calcium bismuth antimonide (Ca2BiSb2) [Immm, orthorhombic] by HISS → calculated bandgap 0.00 eV
Cd-Ag compound CdAg [R-3m, rhombohedral] by r2SCAN → calculated bandgap 0.00 eV; vs lab value: CdAg (Pm-3m): band gap 0 eV (metallic, no gap)
TaV3Ga4 [Cm] by PBEsol → calculated bandgap 0.00 eV
Cd4GeS5 [I4/mmm, tetragonal] by r2SCAN+SOC → calculated bandgap 0.00 eV
Pb2SSe [C2/m], -2% biaxial strain in the (001) plane by TASK → calculated bandgap 0.96 eV; vs lab value: unstrained PbS0.5Se0.5 (alloy, Fm-3m): band gap 0.33 eV (300 K)
Mn-Ag-Zn-In compound MnAgZnIn [P4mm, tetragonal] by PBEsol (remark: doubtful: it relaxed to a cell whose proportions differ from the given one's by over 8%) → calculated bandgap 0.00 eV
magnesium zinc telluride (MgZn4Te5) [I-4m2, tetragonal] by PBEsol+U → calculated bandgap 1.69 eV
YPt5Al2 [I4/mmm] by vdW-DF3-opt2 → calculated bandgap 0.00 eV
tantalum aluminum carbide (Ta2AlC) [R-3m, rhombohedral] by HSE06 → calculated bandgap 0.00 eV; vs lab value: Ta2AlC (211 MAX phase, P63/mmc): band gap 0 eV (a metal, no gap)
Ga2AsTe [R-3m, rhombohedral] by OFR2 → calculated bandgap 0.00 eV
CdZnSSe [R3m], -4.5% uniaxial strain along [0001] by PBE0 → calculated bandgap 2.49 eV; vs lab value: Cd0.5Zn0.5S0.5Se0.5 (wurtzite, P63mc): band gap 2.43 eV (film, 300 K, optical transmission)
Al5AsSb4 [R3m] by HSE06 → calculated bandgap 1.12 eV
NbF2Cl2 [P2/c, monoclinic], at 4.5 gigapascals by PBEsol → calculated bandgap 0.00 eV
cubic calcium metasilicate perovskite [Pm-3m, cubic], +2% strain along the [001] axis, no transverse cell relaxation by PBEsol → calculated bandgap 3.52 eV
PtInF6 [C2/m] by HSE06 → calculated bandgap 0.00 eV
strontium lead phosphide (SrPbP) [P4/nmm, tetragonal], at 4.5 gigapascals by optB88-vdW → calculated bandgap 0.00 eV
scandium copper oxide (Sc3CuO6) [P-1, triclinic], biaxially strained by +3% in the (010) plane, cell otherwise fixed by DD-r2SCANH → calculated bandgap 2.10 eV
MoAl2 [Pmmn] by r2SCAN → calculated bandgap 0.00 eV; vs lab value: MoAl2 (phase not stated): band gap 0 eV (metallic, no gap)
lead metastannate [R-3, rhombohedral], at 6 gigapascals by HSE06 → calculated bandgap 3.63 eV; vs lab value: PbSnO3 (Fd-3m) at ambient pressure: band gap 2.8 eV (powder, UV-vis diffuse reflectance)
W3Ru [Immm] by HSE06 → calculated bandgap 0.00 eV
Hg4Mg2Se5S [Cm, monoclinic] by evGW0@r2SCAN → calculated bandgap 1.11 eV
Ba2Ca2Sb2O [I4/mmm] by LDA → calculated bandgap 0.35 eV
SnPbGe2Si8 [P1] by PBEsol (remark: doubtful: the gap is so narrow that the bands may be crossed or inverted) → calculated bandgap 0.11 eV
Mo-Ag-Cu compound Mo2Ag2Cu [I4mm, tetragonal] by revTPSS → calculated bandgap 0.00 eV
gallium aluminum antimonide (GaAlSb2) [R3m, rhombohedral], at 2 gigapascals by HSE12s → calculated bandgap 1.19 eV
Y8Ru2CoNi [P422] by PBEsol → calculated bandgap 0.00 eV
Ge3S2Se4 [P-3m1, trigonal] by HSE06+D3(BJ) → calculated bandgap 0.43 eV
LaCuIn3 [Fmm2] by HSE06 → calculated bandgap 0.00 eV
ZnHg2PbTe2S2 [Pmm2, orthorhombic] by LDA (VWN) → calculated bandgap 0.00 eV
lead magnesium tin selenide (Pb2MgSnSe4) [P2/m, monoclinic], +1.5% strain applied along the [010] axis by HISS → calculated bandgap 0.27 eV
strontium mercury arsenide (Sr2HgAs2) [Cmc21, orthorhombic] by HSE06 → calculated bandgap 0.66 eV
Mn-Ru compound MnRu [Pmma, orthorhombic] by HSE06 → calculated bandgap 0.00 eV